Simulation summary

InGe in I-4m2 by LDA (VWN) → electronic DOS in a window of about ±0.2 eV centered on the Fermi energy 0.499 states/eV per atom, avg. Fermi velocity v_F 10.28 10⁵ m/s
Y3Sc2InN6 in P3m1 by PET-MAD-S 1.6 (machine-learned potential) (remark: without LO-TO splitting) → maximum zone-center phonon frequency (no LO-TO splitting) 605 1/cm
GeSiO4 in Cc, +2% biaxial strain in the (100) plane, other dimensions held by PBEsol → m_e* 0.54 m₀
ScGaN2 in R-3m, (10-10) plane strained biaxially by -0.5% by optB88-vdW → strain energy E_s 0.622 meV atom⁻¹, mean in-plane stress σ_∥ (positive = tensile) -1.908 GPa
orthorhombic tridymite (SiO2) in C222_1, [010] axis strained uniaxially by +3% by revPBE+D3(BJ) (remark: doubtful) → m_h* (harmonic average over directions) 2.529 m₀
YTaO4 in P-4m2, under 16 GPa by PBE → change in cell volume -7.659 %
HgInAlTe4 in I-4, [110] axis strained uniaxially by +2.4% by PBE+D3(BJ) → computed minimum direct energy gap 0.954 eV
Hg2TeS in R-3m by PBE → mean atomic volume 25.3 A^3/atom
Mo2SSe3 in P-6m2, +1.5% biaxial strain in the (0001) plane, other dimensions held by LDA → computed energy gap 0.30 eV
rock-salt ZrN in Fm-3m by PBEsol → single-crystal elastic constant C44 121.0 GPa, Poisson's ratio ν_H in the Hill approximation 0.253, polycrystalline longitudinal elastic wave velocity v_l 8.078 km/s, polycrystalline shear wave velocity 4.644 km/s, Θ_D (elastic) 674.4 K [measured: C44 138 GPa (rock salt), Poisson's ratio 0.26, Debye temperature 515 K (B1, calorimetric, computed per mole of metal atoms, not per mole of all atoms, low-temperature specific heat)]
LiCuTa2O6 in R3 by PBEsol → m_e* 0.83 m₀
CuAl2 in P-3m1, in the NiAl2 lattice by PET-OMat-S (machine-learned potential) (remark: without LO-TO splitting) → maximum zone-center phonon frequency (no LO-TO splitting) 394 1/cm
LiFe6Ga4 in R-3m by MACE-MPA-0 (machine-learned potential) → single-crystal elastic constant C44 37.77 GPa, Poisson's ratio ν_H in the Hill approximation 0.306, polycrystalline longitudinal elastic wave velocity v_l 5.051 km/s, polycrystalline shear wave velocity 2.668 km/s, Θ_D (elastic) 374.1 K
GaAl2Sb3 in I-4m2, [001] axis strained uniaxially by -0.5% by PBE → m_e* 0.08 m₀
w-BN in P63mc by HSE06@PBE → computed energy gap 6.58 eV [measured: BN (phase not stated): band gap 5.9 eV (298 K)]
AuCuSn2 in P3m1, [0001] axis strained uniaxially by -2% by LDA (remark: doubtful) → strain energy E_s 4.410 meV atom⁻¹
Sn2PbSi5 in P-42m, in the Sn2GeSi5 lattice by HSE06 → computed energy gap 0.51 eV
Ti3Mo3Si5 in Cm, under 3 GPa by PBE → electronic DOS in a window of about ±0.4 eV centered on the Fermi energy 0.655 states/eV per atom
GaVTe4 in P-6m2 by PBE+D3(BJ) (remark: doubtful: the cell's symmetry or starting geometry may have kept it from a lower structure) → electronic DOS in a window of about ±0.2 eV centered on the Fermi energy 0.643 states/eV per atom, spin polarisation in the vicinity of the Fermi level -7.83 %, largest single-site spin moment (m_max) 0.849 μB
cubic ZnTe by PET-OMAD-S (machine-learned potential) → shear modulus (VRH average) 23.34 GPa, polycrystalline Young's modulus (Hill) 60.43 GPa, single-crystal elastic constant C11 68.78 GPa, single-crystal elastic constant C12 39.16 GPa, single-crystal elastic constant C44 31.66 GPa, Poisson's ratio ν_H in the Hill approximation 0.295 [measured: shear modulus 23.5 GPa, Young's modulus 61 GPa (literature aggregate value), C11 71.34 GPa (cubic, single crystal, 298 K), C12 40.8 GPa (zincblende, 298 K), C44 31.1 GPa (cubic, single crystal, 298 K), Poisson's ratio 0.3]
TaHf2N3 in P-6m2, in the TaNb2N3 lattice by PBEsol → computed energy gap 0.00 eV
Mn3Sn in P6_3/mmc, magnetic ordering: ferromagnetic by revTPSS (remark: doubtful) → electronic DOS in a window of about ±0.2 eV centered on the Fermi energy 0.728 states/eV per atom, spin polarisation in the vicinity of the Fermi level -7.44 %
perovskite MgGeO3, +3% axial strain along [001] at fixed cross-section by PBE → computed minimum direct energy gap 2.815 eV [measured: unstrained MgGeO3 (Pbca): optical gap 5.68 eV (polycrystal, 295 K, diffuse reflectance)]
TiAlN2 in R3m by PET-MAD-S 1.6 (machine-learned potential) (remark: without LO-TO splitting) → maximum zone-center phonon frequency (no LO-TO splitting) 750 1/cm